Calculated properties

Crystal  Space group  Case  Functional  Remark  Result  lab value
AlNSiZr  P6₃mc  at the lattice parameters of AlTiSiN  r²SCAN  -  phonon-limited resistivity at 300 K 47.2 μΩ cm  -
C₄Nb₂SiTi  P3m1  -  HSE06  -  bulk modulus 199 GPa  -
KCaBN2  I-4m2  -  r²SCAN  -  lowest optical phonon at the zone centre (negative if imaginary) 107.3 cm⁻¹  -
TiZn2Si  P4/mmm  -  HSEsol  -  volume 13.8 Å³/atom  -
CuRh₂W  I4/mmm  -  MACE-MPA-0 (machine-learned potential)  -  volume 14.0 Å³/atom  -
C₂GeSi  P3m1  -  OFR2  -  computed band gap 0.00 eV  -
A15 GaV₃  -  -3% isotropic strain within the (001) plane  LDA  -  volume 12.5 Å³/atom  -
CuMgPd₂  Fm3̄m  -  HSE06  -  Poisson's ratio (Hill average) 0.298; longitudinal speed of sound in a polycrystal 4.809 km/s; transverse speed of sound in a polycrystal 2.577 km/s; elastic Debye temperature 351.8 K  -
AlGaN₂  P4/mmm  3/3 superlattice  DSH  -  computed band gap 3.59 eV  -
As₄Ge₂HgMg  I4̄  -2.4% [001] uniaxial strain  PBEsol  -  volume 24.7 Å³/atom  -
Cd₃Hg₂Se₆Zn  P1  -  PBEsol  -  formation energy -0.46 eV/atom  -
AgMg5  P-62m  -  OFR2  -  volume 20.1 Å³/atom  -
BaCu2  P6/mmm  on the lattice of BaAu2  PBEsol  -  lowest optical phonon at the zone centre (negative if imaginary) 53.67 cm⁻¹  -
CdMgSe₂TeZn  C2  -  HSE06  -  longitudinal speed of sound in a polycrystal 3.906 km/s; transverse speed of sound in a polycrystal 1.964 km/s; elastic Debye temperature 215.7 K  -
AsCu₃S₄  P4̄3m  -2% [110] uniaxial strain  r²SCAN  -  density 4.530 g/cm³; mean distance to the nearest neighbour 2.265 Å; shortest distance from As to its first shell of neighbours 2.284 Å; longest distance from As to its first shell of neighbours 2.302 Å; mean transverse strain 0.644 %  unstrained AsCu3S4 (enargite, Pmn21): density 4.463 g/cm³ (299 K)
As₃GaIn₃Sb  Pm  -  r²SCAN  -  lattice constant a 7.496 Å; lattice constant b 4.316 Å; lattice constant c 7.515 Å; density 5.510 g/cm³; mean distance to the nearest neighbour 2.587 Å; β of the conventional cell 109.4 °  -
InO₂Rb  R3m  -  PBEsol  -  volume 15.5 Å³/atom  -
CaCoO₆Pt  P312  at the lattice parameters of CaIrPtO₆  r²SCAN  -  net magnetic moment 0.33 μB/atom  -
SrGe2S3  P-3m1  -  LDA  without LO-TO splitting  highest zone-center phonon frequency 279 cm-1  -
GeI₄Si₃Te₄  P1  -1.5% isotropic strain within the (010) plane  PET-OMat-S+D3(BJ) (machine-learned potential)  -  energy relative to the unstrained cell 1.672 meV/atom; mean in-plane stress, positive in tension -0.524 GPa  -
C₅Mo₂Si₃  R3m  -0.5% [0001] uniaxial strain  PBEsol  -  volume 11.2 Å³/atom  -
KPSr  F4̄3m  -  PBEsol  -  volume 32.7 Å³/atom  -
Cs₂H₂Pt  I4/mmm  -  PET-OMat-S (machine-learned potential)  -  volume 27.9 Å³/atom  -
ScSeF  P4/nmm  -  PBEsol  -  computed band gap 0.35 eV  -
Pt2IrZn  Cmmm  on the lattice of Pt2NiZn  PBEsol  -  phonon-limited resistivity at 300 K 8.0 μΩ cm  -
MgGeAs2  I-42d  at 2 GPa  PET-MAD-S 1.6+D3(BJ) (machine-learned potential)  -  volume 23.6 Å³/atom  -
GeO₄Si  C2/c  -  MACE-MPA-0 (machine-learned potential)  -  energy of mixing from SiO2 and GeO2 in the C2/c structure 10.80 meV/atom  -
shandite-type In₂Ni₃Se₂  -  -1.5% isotropic strain within the (112̄0) plane  HSE06  -  density of states within about 0.2 eV of the Fermi level 0.250 states/eV per atom; energy relative to the unstrained cell 3.550 meV/atom; mean in-plane stress, positive in tension -2.197 GPa  -
Hf2RuCu  Fm-3m  +1.6% uniaxial strain along [110]  HSE06  without LO-TO splitting  highest zone-center phonon frequency 164 cm-1  -
Cl₂CuLi₄N  Immm  -  HSE12s  -  computed band gap 2.73 eV  -
F₆NbV  I4/mmm  -  r²SCAN  -  volume 16.2 Å³/atom  -
SeV  Pnma  -  r²SCAN  -  volume 15.9 Å³/atom  SeV (P63/mmc): volume 16.59 Å³/atom (diffraction)